Within PET-MAD-S 1.6 (machine-learned potential), rhombohedral Ti2CaPbO6 (R3m) (under biaxial strain of -2% in the (0001) plane) is found to have a V/N of 11.7 Å³/atom.

Within PET-OMat-S (machine-learned potential), orthorhombic GaTh (Pnma) is found to have a V/N of 25.9 Å³/atom. Experiment gives it a volume of 25.58 Å³/atom (diffraction).

Within PET-OMat-S (machine-learned potential), InAl2N3 (Cmc21) (+2% biaxial strain in the (001) plane) is found to have a V/N of 12.5 Å³/atom.

trigonal SnCuAuAg (P3m1) (under biaxial strain of -1% in the (0001) plane) was studied in PET-OMAD-S (machine-learned potential), where its V/N equals 18.9 Å³/atom.

K5SnAs3 (P21/c) (-0.5% biaxial strain in the (001) plane) was studied in DFT (PBEsol), where its V/N equals 31.9 Å³/atom. Experiment gives unstrained K5SnAs3 (P21/c) a volume of 32.29 Å³/atom (293 K, diffraction).

Within DFT (PBEsol), tetragonal ordered Zr0.4Ti0.6N (I4/mmm) (under biaxial strain of +0.75% in the (001) plane) is found to have a V/N of 10.6 Å³/atom.

Within DFT (PBEsol), orthorhombic ordered Hf0.75Zr0.25O2 (Pmm2) (under biaxial strain of +1.6% in the (100) plane) is found to have a V/N of 11.1 Å³/atom.

Ge3N4 (P31c) (-1.5% uniaxial strain along [1-100]) was studied in PET-OMAD-S (machine-learned potential), where its V/N equals 12.4 Å³/atom.